DFT results

In<sub>4</sub>GaSb<sub>4</sub>As in I-4m2 by mBEEF -> heat of formation -0.2 eV atom⁻¹
MgV5O12 in C2 by hybrid DFT (HSE06) -> magnetic moment per atom 0.2 μB per atom
C<sub>3</sub>H<sub>9</sub>ClSi in P2<sub>1</sub>/m, pressure: 1.5 GPa by r²SCAN+D3(BJ) -> atomic volume 10 Å³ per atom; vs expt.: C3H9ClSi (P21/m) at ambient pressure: volume 11.72 Å³/atom (157 K, diffraction)
Fe<sub>5</sub>Al<sub>3</sub> in Cmmm, +0.75% strain applied along the [001] axis by WC -> density of states N(E) averaged over approximately E<sub>F</sub> ± 0.2 eV 0.937 states/eV per atom, spin polarization ratio near the Fermi energy -34.63 %, maximum atom-resolved spin moment 1.984 μ_B
LuAlO3 in R3m, on the lattice of BiAlO3 by rSCAN -> calculated direct band gap 5.085 eV
Ba<sub>2</sub>ZnO<sub>3</sub> in Immm by MGGAC -> calculated direct band gap 1.253 eV
PVO<sub>4</sub> in Cmcm by DFT (PBEsol) -> atomic volume 10 Å³ per atom; vs expt.: volume 10.65 Å³/atom (diffraction)
Sc<sub>3</sub>BiN in Pm-3m by rev-vdW-DF2 (remark: without LO-TO splitting) -> highest optical phonon frequency at Γ 443 1/cm
PbSnO<sub>3</sub> in C2/m, under biaxial strain of +0.75% in the (001) plane by TM (remark: doubtful: the k-points may have missed a band edge, or a crossing of bands) -> calculated E<sub>gap</sub> 2.0 eV; vs expt.: unstrained PbSnO3 (Fd-3m): band gap 2.8 eV (powder, UV-vis diffuse reflectance)
CsBiS<sub>2</sub> in R3m by DFT (PBEsol) -> calculated E<sub>gap</sub> 1.2 eV; vs expt.: CsBiS2 (γ): band gap 1.1 eV
Sr<sub>2</sub>Rh<sub>4</sub>NiP<sub>3</sub> in P-4m2, under biaxial strain of +2% in the (100) plane by vdW-DF2 -> density of states N(E) averaged over approximately E<sub>F</sub> ± 0.2 eV 0.764 states/eV per atom, spin polarization ratio near the Fermi energy -0.33 %, maximum atom-resolved spin moment 0.159 μ_B
ordered Ga<sub>0.5</sub>Al<sub>0.5</sub>P in P3m1, under biaxial strain of -1% in the (0001) plane by GFN1-xTB (tight binding) -> atomic volume 22 Å³ per atom
LaNiO<sub>2</sub> in P4/mmm, pressure: 5 GPa by HSEsol -> atomic volume 12 Å³ per atom
AlPO<sub>2</sub>Se<sub>2</sub> in P1 by DFT (PBEsol) -> static dielectric constant ε<sub>0</sub> 7
Sc4RhCu2Sn in R-3m by PET-OMat-S (machine-learned potential) -> elastic stiffness constant C<sub>44</sub> 36.44 GPa, VRH Poisson's ratio 0.330, isotropic aggregate V<sub>P</sub> 4.774 km/s, isotropic aggregate V<sub>S</sub> 2.405 km/s, Debye temperature from elastic constants 303.3 K
AlGeP in P3m1 by PET-OMat-S (machine-learned potential) -> lowest optical phonon frequency at Γ (imaginary shown as negative) 71.10 1/cm
KNaTa<sub>2</sub>O<sub>6</sub> in Amm2, under biaxial strain of +3% in the (001) plane by HSE06@PBE -> calculated direct band gap 4.076 eV
TaNb4 in I4/m by vdW-DF3-opt2 -> density of states N(E) averaged over approximately E<sub>F</sub> ± 0.2 eV 1.489 states/eV per atom
CuGa<sub>3</sub>As<sub>2</sub>Se<sub>2</sub> in P-4m2 by DFT (r2SCAN) -> Debye temperature from elastic constants 314.4 K
SrTaAsO<sub>6</sub> in P312 by DD-r²SCANH -> calculated direct band gap 5.633 eV
Mg2Y3 in P4/mmm, at 6 GPa by optB88-vdW -> density of states N(E) averaged over approximately E<sub>F</sub> ± 0.2 eV 1.144 states/eV per atom
PbGeP<sub>2</sub> in I-42d by DFT (r2SCAN) -> median energy of optical transitions 2.481 eV
Sc<sub>2</sub>TaC<sub>2</sub> in C2/c, under biaxial strain of -1% in the (001) plane by DFT (r2SCAN) -> maximum distance from C to its first-shell neighbors 2.350 Å, (001) out-of-plane strain 0.417 %
Mo<sub>3</sub>Pt<sub>5</sub> in Pmm2 by HISS -> density of states N(E) averaged over approximately E<sub>F</sub> ± 0.2 eV 0.575 states/eV per atom